Calculated properties

Cs2BeO2 (space group P21/c) by HSE06 -> calculated energy band gap 3.83 eV
ordered CsI₀.₈Br₀.₂ (space group R-3m) by r2SCAN+rVV10 -> volume per atom 45.2 A^3/atom
Ra2HgGe (space group Fm-3m) by r2SCAN+rVV10 -> crystallographic density Dx 8.30 g/cm3, signed distance to the hull of all other phases (positive above) 11 meV atom⁻¹, cohesive energy 2.58 eV per atom
Cu2O3 (space group P21/m) by HSE06 -> calculated energy band gap 1.11 eV
GdBi (space group Fm-3m) by r2SCAN -> largest local moment 7.10 μB, saturation magnetisation μ_0M_s 0.00 T, abs(P(EF)) 0.0 %, magnetic energy difference ΔE = E_other − EFM (lowest-energy other order) -11 meV per magnetic atom
(PSCl₃)(SCl₃)(PCl₆) (space group P3m1) by r2SCAN+D4 -> volume per atom 31.7 A^3/atom
AgGaI₄ (space group P-42c) by r2SCAN+rVV10 -> heat of formation -0.46 eV per atom
NCl₅ (space group R3m) by r2SCAN+D3 -> net magnetization 0.00 μ_B/atom
SrEu2Cl6 (space group P-3) by r2SCAN+U, with Eu²⁺ and U = 5 eV -> bottom of the unoccupied 4f states (r2SCAN+U) 12.2 eV, highest filled 4f level in r2SCAN+U 1.7 eV
RbNiCl₃ (space group Pm-3m) by r2SCAN+U -> volume per atom 23.1 A^3/atom; vs observed: RbNiCl3 (P63/mmc): volume = 24.74 Å³/atom (diffraction)
6R-PbI₂ (space group R-3m) by vdW-DF-cx -> volume per atom 42.0 A^3/atom; vs observed: volume = 41.84 Å³/atom (diffraction)
Lu₂Mn₂Si₂C (space group C2/m) by r2SCAN -> heat of formation -0.64 eV per atom
Li2MgSiSe4 (space group I-4) by r2SCAN -> electronic contribution to the dielectric constant from r2SCAN 4.49
Li6NiN3 (space group Cm) by r2SCAN -> heat of formation -0.31 eV per atom
Pt₃Au (space group R-3m) by r2SCAN+rVV10 -> net magnetization 0.00 μ_B/atom
Y₃Pt₄Ge₄ (space group Immm) by r2SCAN -> crystallographic density Dx 10.86 g/cm3, cohesive energy 5.66 eV per atom, D(EF) 0.342 per eV per atom
Fe₄O₅(OH)₃ (space group Pm) by r2SCAN+U -> crystallographic density Dx 4.29 g/cm3, signed distance to the hull of all other phases (positive above) 59 meV atom⁻¹
ordered Mg₂.₅Cd₀.₅As₂ (space group P3m1) by r2SCAN+rVV10 -> crystallographic density Dx 4.17 g/cm3, cohesive energy 2.92 eV per atom
LiFe₂F₆ (space group P2) by r2SCAN+U -> volume per atom 11.2 A^3/atom; vs observed: LiFe2F6 (P42nm): volume = 11.34 Å³/atom (diffraction)
CaGd2BeO5 (space group I4/mcm) by PBE -> net magnetization 0.00 μ_B/atom
DyPt₂Sb (space group Pnma) by PBE -> volume per atom 20.9 A^3/atom
NaBaSb (space group P6₃/mmc) by r2SCAN+rVV10 -> calculated energy band gap 0.60 eV
Na₄Li₆Cr₅F₂₄ (space group Fddd) by r2SCAN+U -> heat of formation -3.06 eV per atom
Cs2K2OI2 (space group I4/mmm) by HSE06 -> calculated energy band gap 2.73 eV
AgInSiTe₄ (space group I-4) by HSE06+D3 -> net magnetization 0.00 μ_B/atom
(C₂H₆SBr)₂(TeBr₆) (space group P-1) by r2SCAN+D4 -> net magnetization 0.00 μ_B/atom
Hf₄Ge₂Te₃ (space group P6₃/mmc) by r2SCAN+rVV10 -> heat of formation -0.82 eV per atom
Cs₃Al₂S₄Br (space group C2/m) by PBE -> heat of formation -1.40 eV per atom
EuIF (space group Pnma) by r2SCAN+rVV10 -> largest local moment 6.72 μB, saturation magnetisation μ_0M_s 1.03 T, magnetic energy difference ΔE = E_other − EFM (lowest-energy other order) 1 meV per magnetic atom
SrTiO₃ (space group R3m) by r2SCAN -> volume per atom 12.0 A^3/atom; vs observed: SrTiO3 (Pm-3m): volume = 11.91 Å³/atom (diffraction)
Na₄CuNiS₄ (space group P-1) by r2SCAN -> largest local moment 1.32 μB, saturation magnetisation μ_0M_s 0.00 T, magnetic energy difference ΔE = E_other − EFM (lowest-energy other order) -36 meV per magnetic atom
RbRhSb (space group P4/nmm) by PBE -> volume per atom 35.2 A^3/atom